Q: What does DFT-r2SCAN give for ZnCl2 (I-42d, tetragonal)?
A: The refractive index for light polarized perpendicular to the c axis is 1.720 and the refractive index n_c (E ∥ c) is 1.753.
Experiment gives it a refractive index of 1.687 (α, at 589 nm, in the basal plane) and a refractive index of 1.713 (α, at 589 nm, along c).

Task: estimate the DFT-r2SCAN result for Zr2Se3S3 (Pm).
Answer: refractive index for light polarized at θ = 3° from z and φ = 180° from x 2.372, refractive index for light polarized at θ = 87° from z and φ = 0° from x 2.898 and n (E ∥ b) 3.114

Q: What does DFT-r2SCAN give for ZrTiS6 (Pm)?
A: The refractive index n_z for z-polarised light is 2.432, the refractive index n_a (E ∥ a) is 2.902 and the n (E ∥ b) is 3.219.

Task: estimate the DFT-r2SCAN result for Na(CH4ON2)Cl·H2O (C2).
Answer: refractive index for light polarized at θ = 24° from z and φ = 180° from x 1.488, n (E ∥ b) 1.504 and refractive index for light polarized at θ = 66° from z and φ = 0° from x 1.568

Q: What does DFT-r2SCAN give for ordered GaSb0.5P0.5 (I-42d, tetragonal)?
A: The refractive index for light polarized perpendicular to the c axis is 3.499 and the refractive index n_c (E ∥ c) is 3.494.

Task: estimate the DFT-r2SCAN result for Ag5AuF4 (Cm, monoclinic).
Answer: n (E ∥ b) 2.303, refractive index for light polarized at θ = 58° from z and φ = 0° from x 2.348 and refractive index for light polarized at θ = 32° from z and φ = 180° from x 2.646

Q: What does DFT-r2SCAN give for SrSn3O4 (P-62c, hexagonal)?
A: The refractive index for light polarized perpendicular to the c axis is 2.371 and the refractive index n_c (E ∥ c) is 2.464.

Task: estimate the DFT-r2SCAN result for BiInSe3 (Cmc2_1, orthorhombic).
Answer: refractive index n_a (E ∥ a) 3.434, n (E ∥ b) 2.898 and refractive index n_c (E ∥ c) 3.271

Q: What does DFT-r2SCAN give for CaZn3F8 (Cm)?
A: The refractive index for light polarized at θ = 55° from z and φ = 180° from x is 1.493, the n (E ∥ b) is 1.499 and the refractive index for light polarized at θ = 35° from z and φ = 0° from x is 1.499.

Task: estimate the r²SCAN and r²SCAN+rVV10 result for ordered Mg0.5Zn0.5Te (Pmn2_1, orthorhombic).
Answer: refractive index n_a (E ∥ a) 2.515, n (E ∥ b) 2.481 and refractive index n_c (E ∥ c) 2.492

Q: What does r²SCAN and r²SCAN+rVV10 give for ordered Mg0.5Zn0.5Se (Pmc2_1, orthorhombic)?
A: The refractive index n_a (E ∥ a) is 2.281, the n (E ∥ b) is 2.251 and the refractive index n_c (E ∥ c) is 2.283.

Q: What does DFT-r2SCAN give for SnO (Pca2_1, orthorhombic)?
A: The refractive index n_a (E ∥ a) is 2.488, the n (E ∥ b) is 2.466 and the refractive index n_c (E ∥ c) is 2.504.
In the lab, SnO (P4/nmm) shows a refractive index of 2.78 (at 589 nm).

Task: estimate the DFT-r2SCAN result for SrAl2(PO4)2F2 (P2_12_12_1, orthorhombic).
Answer: refractive index n_a (E ∥ a) 1.578, n (E ∥ b) 1.605 and refractive index n_c (E ∥ c) 1.607

Task: estimate the DFT-r2SCAN result for MgGa2Te2Se2 (C2).
Answer: refractive index for light polarized at θ = 14° from z and φ = 0° from x 2.585, n (E ∥ b) 2.632 and refractive index for light polarized at θ = 76° from z and φ = 180° from x 2.643

Q: What does DFT-r2SCAN give for AgBi2CuO2Se2 (P-4m2, tetragonal)?
A: The refractive index for light polarized perpendicular to the c axis is 3.504 and the refractive index n_c (E ∥ c) is 3.300.

Q: What does r²SCAN and r²SCAN+rVV10 give for ordered Mg0.5Cd0.5Se (Cm, monoclinic)?
A: The refractive index for light polarized at θ = 37° from z and φ = 180° from x is 2.255, the n (E ∥ b) is 2.264 and the refractive index for light polarized at θ = 53° from z and φ = 0° from x is 2.283.

Task: estimate the DFT-r2SCAN result for Ag3NbTe2Se2 (Cmm2, orthorhombic).
Answer: refractive index n_a (E ∥ a) 2.567, n (E ∥ b) 2.528 and refractive index n_c (E ∥ c) 2.491

Task: estimate the DFT-r2SCAN result for WS2 (P-6m2, hexagonal).
Answer: refractive index for light polarized perpendicular to the c axis 3.583 and refractive index n_c (E ∥ c) 2.191
When WS2 (P63/mmc) is measured, the refractive index is 3.75 (at 1550 nm, in the basal plane, spectroscopic ellipsometry). When WS2 (layered, uniaxial, P63/mmc) is measured, the refractive index is 2.44 (at 1550 nm, along c, spectroscopic ellipsometry).

Task: estimate the DFT-r2SCAN result for Ca2MgSb2 (Cmc2_1, orthorhombic).
Answer: refractive index n_a (E ∥ a) 3.048, n (E ∥ b) 3.060 and refractive index n_c (E ∥ c) 3.009

Task: estimate the DFT-r2SCAN result for CaTiTeO6 (P312).
Answer: refractive index for light polarized perpendicular to the c axis 2.082 and refractive index n_c (E ∥ c) 1.752

Q: What does r²SCAN and r²SCAN+rVV10 give for AgIn5Se4S4 (P-42m, tetragonal)?
A: The refractive index for light polarized perpendicular to the c axis is 2.571 and the refractive index n_c (E ∥ c) is 2.552.

Q: What does DFT-r2SCAN give for TeSe (P1, triclinic)?
A: The refractive index for light polarized at θ = 73° from z and φ = 49° from x is 3.916, the refractive index for light polarized at θ = 84° from z and φ = 141° from x is 3.952 and the refractive index for light polarized at θ = 18° from z and φ = −111° from x is 4.921.

Task: estimate the r²SCAN and r²SCAN+rVV10 result for MoSe2 (P-6m2, hexagonal).
Answer: refractive index for light polarized perpendicular to the c axis 3.808 and refractive index n_c (E ∥ c) 2.141
In the lab, MoSe2 (P63/mmc) shows a refractive index of 4.22. In the lab, MoSe2 (layered, uniaxial, P63/mmc) shows a refractive index of 4.21 (at 1550 nm, in the basal plane, spectroscopic ellipsometry).

Q: What does r²SCAN and r²SCAN+rVV10 give for MgBeTe2 (Pmn2_1, orthorhombic)?
A: The refractive index n_a (E ∥ a) is 2.438, the n (E ∥ b) is 2.449 and the refractive index n_c (E ∥ c) is 2.432.

Q: What does DFT-r2SCAN give for ordered Ge0.1875Si0.8125 (P1, triclinic)?
A: The refractive index for light polarized at θ = 52° from z and φ = 159° from x is 3.493, the refractive index for light polarized at θ = 41° from z and φ = 5° from x is 3.494 and the refractive index for light polarized at θ = 77° from z and φ = −101° from x is 3.496.

Task: estimate the DFT-r2SCAN result for ZnGaAsS (R3m, rhombohedral).
Answer: refractive index for light polarized perpendicular to the c axis 2.862 and refractive index n_c (E ∥ c) 2.737

Q: What does DFT-r2SCAN give for Hf2ZrGeO8 (I-42m, tetragonal)?
A: The refractive index for light polarized perpendicular to the c axis is 2.171 and the refractive index n_c (E ∥ c) is 2.099.

Q: What does r²SCAN and r²SCAN+rVV10 give for Cs4SrSn3Se9 (R3, rhombohedral)?
A: The refractive index for light polarized perpendicular to the c axis is 2.216 and the refractive index n_c (E ∥ c) is 2.216.

Q: What does DFT-r2SCAN give for Ba2Ca2SbAsO (I4mm, tetragonal)?
A: The refractive index for light polarized perpendicular to the c axis is 2.879 and the refractive index n_c (E ∥ c) is 2.598.

Q: What does DFT-r2SCAN give for ZnBeTe2 (Cm, monoclinic)?
A: The refractive index for light polarized at θ = 81° from z and φ = 0° from x is 2.706, the n (E ∥ b) is 2.709 and the refractive index for light polarized at θ = 9° from z and φ = 180° from x is 2.731.

Q: What does DFT-r2SCAN give for La2ZnTi2O8 (P-4m2, tetragonal)?
A: The refractive index for light polarized perpendicular to the c axis is 2.204 and the refractive index n_c (E ∥ c) is 2.166.

Q: What does DFT-r2SCAN give for Ba3Nb6Si4O26 (P-62m, hexagonal)?
A: The refractive index for light polarized perpendicular to the c axis is 1.987 and the refractive index n_c (E ∥ c) is 2.186.